{"compound": "B₆P(10-11) slab", "space_group": "R-3m", "system": "9.5 Å thick layer", "method": "PET-MAD-S 1.6+D3(BJ) (machine-learned potential)", "surface energy [J/m²]": 3.6}
{"compound": "RbO(100) slab", "space_group": "Immm", "system": "4.2 Å thick layer", "method": "HSE06@PBE", "theoretical smallest direct gap [eV]": 2.363}
{"compound": "Pt3TeS3Se2", "space_group": "Cm", "system": "neutral S-on-Pt antisite (next to 3 S, 1 Se and 2 Te), 27-atom cell, from the pure elements", "method": "DFT (PBE)", "remark": "doubtful: it includes the strain energy of another functional's geometry", "formation energy [eV]": 1.7}
{"compound": "MnP-type PtGe(010) slab", "system": "9.2 Å thick layer", "method": "revPBE", "work function [eV]": 4.6}
{"compound": "BiSbSeTe₂", "space_group": "R3m", "system": "free-standing 2D crystal, 3 layers thick", "method": "PBE+D3(BJ)", "cleavage energy [J/m²]": 0.5}
{"compound": "ordered W₀.₅Mo₀.₅Se₂", "space_group": "Pmmn", "experiment": "W0.5Mo0.5Se2 (monolayer, P63/mmc): optical gap = 1.57 eV (monolayer, 300 K, photoluminescence)", "method": "DFT (PBE)", "theoretical band gap [eV]": 0.8}
{"compound": "HfGeO4", "space_group": "I41/a", "system": "(001) surface, 5.3 Å film", "method": "r2SCAN meta-GGA", "ionization energy [eV]": 7.7}
{"compound": "NaCuSe(100) slab", "space_group": "P4/nmm", "system": "6.0 Å thick layer", "method": "SevenNet-l3i5 (machine-learned potential)", "surface energy [J/m²]": 0.3}
{"compound": "ordered Hf₀.₂₅Ti₀.₇₅(110) slab", "space_group": "P4/mmm", "system": "4.2 Å thick layer", "method": "r2SCAN+SOC", "remark": "doubtful: it includes the strain energy of another functional's geometry", "surface energy [J/m²]": 1.5}
{"compound": "In₃GaAlSb₅", "space_group": "Cm", "system": "substitutional Si impurity at the In site (site 1 of 3), 1 out of 9", "method": "DFT (PBE)", "lattice constant a [Å]": 15.09, "lattice constant b [Å]": 4.579, "lattice constant c [Å]": 11.15, "mean distance from the doped site to its 4 nearest neighbours [Å]": 2.673, "change in volume per atom [%]": -1.036}
{"compound": "zinc-blende GaSb", "space_group": "F-43m", "system": "(110) surface, 11.0 Å film", "experiment": "ionisation energy = 4.76 eV (single crystal, (110) face, photoelectric threshold)", "method": "PW91", "ionization energy [eV]": 4.4}
{"compound": "Heusler LiPd2Ge", "space_group": "Fm-3m", "system": "neutral Ge vacancy, 32-atom cell, from the pure elements", "method": "PET-OMat-S (machine-learned potential)", "formation energy [eV]": 1.9}
{"compound": "CsRbSnI₆", "space_group": "F-43m", "method": "PET-OMAD-S (machine-learned potential)", "volume [Å³ per atom]": 42}
{"compound": "Si₂CGe", "space_group": "Pmm2", "method": "PBE+rVV10L", "density of states within about 0.4 eV of the Fermi level [states/eV per atom]": 0.118}
{"compound": "CrSi2-type HfSn₂(0001) slab", "system": "10.3 Å thick layer", "method": "DFT (PBEsol)", "work function [eV]": 4.1}
{"compound": "Y₂BiO₂", "space_group": "I4/mmm", "system": "substitutional N impurity at the O site, 1 in every 10, with -0.75% equibiaxial strain parallel to (001) in the ordered crystal's frame", "method": "DFT (PBE)", "remark": "doubtful: it includes the strain energy of another functional's geometry", "substitution energy [eV]": 3.7}
{"compound": "ordered In₀.₄Al₀.₆As", "space_group": "Cm", "system": "neutral missing As atom (next to 4 Al), 30 atoms per supercell, pure elements as reference", "method": "DFT (PBE)", "remark": "doubtful: it includes the strain energy of another functional's geometry", "formation energy [eV]": 3.8}
{"compound": "Nb₂W₂S₆TeSe", "space_group": "Pm", "method": "AM05", "remark": "doubtful", "density of states within about 0.4 eV of the Fermi level [states/eV per atom]": 0.439}
{"compound": "YB₂C₂", "space_group": "P4/mbm", "method": "r2SCAN meta-GGA", "formation energy [eV per atom]": -0.6}
{"compound": "HfTiN2", "space_group": "C2/m", "system": "(010) surface, 7.7 Å film", "method": "r2SCAN meta-GGA", "density of states within about 0.2 eV of the Fermi level [states/eV per atom]": 0.496}
{"compound": "ordered Sn₀.₅Ge₀.₅Se₂", "system": "free-standing 2D crystal", "method": "DFT (PBEsol)", "theoretical band gap [eV]": 0.2}
{"compound": "Tl₈C₄Te₂SeS", "space_group": "R3m", "method": "DFT (PBEsol)", "formation energy [eV per atom]": 0.9}
{"compound": "GaAlP2", "space_group": "P3m1", "system": "(11-20) surface, 9.6 Å film", "method": "DFT (PBEsol)", "electron affinity [eV]": 4.0}
{"compound": "zinc-blende GaN(110) slab", "system": "4.9 Å thick layer", "experiment": "GaN (P63mc): electron affinity = 4.11 eV (n-type)", "method": "DFT (PBE)", "electron affinity [eV]": 4.2}
{"compound": "TiGeSi(001) slab", "space_group": "C2/c", "system": "10.9 Å thick layer", "method": "DFT (PBE)", "mean distance to the nearest neighbour [Å]": 2.567, "distance between the film's outermost nuclei [Å]": 9.152, "shortest distance between two atoms [Å]": 2.477}
{"compound": "Cd3Al2SnO8", "space_group": "Cm", "method": "DFT (PBE)", "volume [Å³ per atom]": 13}
{"compound": "GeS₂", "space_group": "P4₂/nmc", "system": "free-standing 2D crystal, 1 layer thick", "method": "PBE+D3(BJ)", "mean distance to the nearest neighbour [Å]": 2.252, "height between the outermost atoms [Å]": 2.865, "lattice constant a [Å]": 3.475}
{"compound": "cubic Mg₂Ge(111) slab", "system": "7.3 Å thick layer", "method": "r2SCAN meta-GGA", "ionization energy [eV]": 3.4}
{"compound": "Bi₄O₄Cl₃Br", "space_group": "Amm2", "system": "free-standing 2D crystal, 1 layer thick", "method": "PBE+D3", "theoretical band gap [eV]": 2.7}
{"compound": "A-type Sc₂O₃(0001) slab", "system": "11.1 Å thick layer", "method": "DFT (PBEsol)", "surface energy [J/m²]": 0.6}
{"compound": "ScNbO₄(001) slab", "space_group": "I4₁/a", "system": "5.3 Å thick layer", "method": "r2SCAN meta-GGA", "remark": "doubtful: it includes the strain energy of another functional's geometry", "surface energy [J/m²]": 0.9}
{"compound": "ordered Ge₀.₅Si₀.₅O₂(010) slab", "space_group": "Cmmm", "system": "9.3 Å thick layer", "method": "PBE0@PBE", "ionization energy [eV]": 9.3}